Calculated properties

* C3H3BrO2 (space group Cmc21): rVV10 (remark: doubtful) hole effective mass (harmonic mean over directions) 5.268 m0
* CdCoSe2 (space group P-4m2): hybrid DFT (HSE06) (remark: not the ground state) hole effective mass (harmonic mean over directions) 0.358 m0, highest spin moment of any atom 2.671 μB
* GaAlPSb (space group P-4m2): WC hole effective mass (harmonic mean over directions) 0.151 m0
* Rb2SrCdP2 (space group P-4m2): WC (remark: doubtful) hole effective mass (harmonic mean over directions) 1.035 m0
* Zn4AtI7 (space group Cm): DFT-LDA (remark: doubtful) hole effective mass (harmonic mean over directions) 0.645 m0
* HgCoC4N4Se4 (space group I-4): HISS hole effective mass (harmonic mean over directions) 1.734 m0, highest spin moment of any atom 2.534 μB
* cinnabar-type HgSe (space group P3221), on the lattice of HgS: r2SCAN+D3(BJ) (remark: doubtful) hole effective mass (harmonic mean over directions) 0.752 m0 [lab value: unstrained HgSe (zinc blende, F-43m): hole mass 0.78 m_e]
* anti-K2NiF4-type Ca4Bi2O, +1.5% isotropic strain within the (100) plane: DFT (r2SCAN) hole effective mass (harmonic mean over directions) 0.219 m0, strain-induced change in total energy 3.551 meV per atom, half-trace of the in-plane stress tensor (compression negative) 1.519 GPa
* Y2S2Te (space group I4/mmm): WC hole effective mass (harmonic mean over directions) 0.436 m0
* KNaTl2Cl8 (space group I-4), ε_[100] = -1%, uniaxial: DFT (r2SCAN) (remark: doubtful) hole effective mass (harmonic mean over directions) 2.375 m0
* LuCuO2 (space group R-3m): DFT (PBEsol) (remark: doubtful) hole effective mass (harmonic mean over directions) 1.383 m0
* C7H3F2N (space group P21/m), at 3 GPa: r2SCAN+D3(BJ) (remark: doubtful) hole effective mass (harmonic mean over directions) 2.351 m0
* Hg2Cd3S3Se2 (space group Imm2): mBJ hole effective mass (harmonic mean over directions) 0.423 m0
* 36H-silicon carbide, shear strain of +2.25% between the [0001] and [11-20] directions: DFT (r2SCAN) (remark: doubtful: the result may have an error that comes from the set-up or the analysis) hole effective mass (harmonic mean over directions) 1.105 m0 [lab value: unstrained SiC (6H, P63mc): hole mass 1 m_e]
* LaInS2 (space group R-3m): SCAN+rVV10 hole effective mass (harmonic mean over directions) 0.379 m0
* Ga4SnSb2Se (space group I-42m): DFT (r2SCAN) (remark: doubtful: the gap is so narrow that the bands may be inverted) hole effective mass (harmonic mean over directions) 0.051 m0
* wurtzite zinc sulfide: DFT (r2SCAN) hole effective mass (harmonic mean over directions) 0.497 m0 [lab value: hole mass 1.4 m_e (along c, top)]
* CaLi4As2 (space group C2/m), constrained to the CaLi4P2 lattice: LMBJ hole effective mass (harmonic mean over directions) 0.421 m0
* Ba2PbUO6 (space group Fm-3m): mTASK hole effective mass (harmonic mean over directions) 1.407 m0
* RbPaF6 (space group Cmme), at a pressure of 5 GPa: rVV10 (remark: doubtful: two programs disagree under rVV10) hole effective mass (harmonic mean over directions) 4.529 m0
* C6Cl2N2S4 (space group P2_1/c): r2SCAN+D3(BJ) (remark: doubtful) hole effective mass (harmonic mean over directions) 3.411 m0
* Pb2HgS2Te (space group Cm): TASK hole effective mass (harmonic mean over directions) 0.392 m0
* Sr2PbTiO6 (space group P4mm): DFT (PBEsol) hole effective mass (harmonic mean over directions) 1.440 m0
* KHBr2 (space group I4/mcm), +3% shear strain between [001] and [100]: BEEF-vdW hole effective mass (harmonic mean over directions) 1.272 m0, strain-induced change in total energy 0.384 meV per atom, shear stress σs 0.136 GPa
* Be2Mg3Se2Te3 (space group R3m), -1% isotropic strain within the (0001) plane: DFT (PBEsol) hole effective mass (harmonic mean over directions) 0.433 m0, strain-induced change in total energy 1.429 meV per atom, half-trace of the in-plane stress tensor (compression negative) -0.868 GPa
* FeSi2 (space group Cmce): TASK (remark: doubtful: the result may owe much to the strain of another method's geometry) hole effective mass (harmonic mean over directions) 0.907 m0 [lab value: hole mass 0.9 m_e (multi-band fit to Udono's measured conductivity)]
* WTeO6 (space group P2/m): DFT (r2SCAN) (remark: doubtful) hole effective mass (harmonic mean over directions) 1.602 m0
* CsSbF4 (cesium tetrafluoroantimonate(III)) (space group C2), constrained to the CsAsF4 lattice: hybrid DFT (HSE06) (remark: doubtful) hole effective mass (harmonic mean over directions) 4.820 m0
* SnNb2O6 (space group C2/c), -3.6% uniaxial strain along [100], other dimensions held: DFT (PBEsol) hole effective mass (harmonic mean over directions) 0.712 m0, strain-induced change in total energy 10.96 meV per atom, longitudinal stress in uniaxial tension (+) or compression (−) -7.209 GPa
* C2Br6Zn (space group P2_1/c), at a pressure of 2 GPa: r2SCAN+D3(BJ) hole effective mass (harmonic mean over directions) 1.049 m0
* LuSF (space group R-3m): r2SCAN+D3(BJ)-ATM hole effective mass (harmonic mean over directions) 0.546 m0
* HgGe2O5 (space group P-1): r2SCAN+rVV10 hole effective mass (harmonic mean over directions) 2.924 m0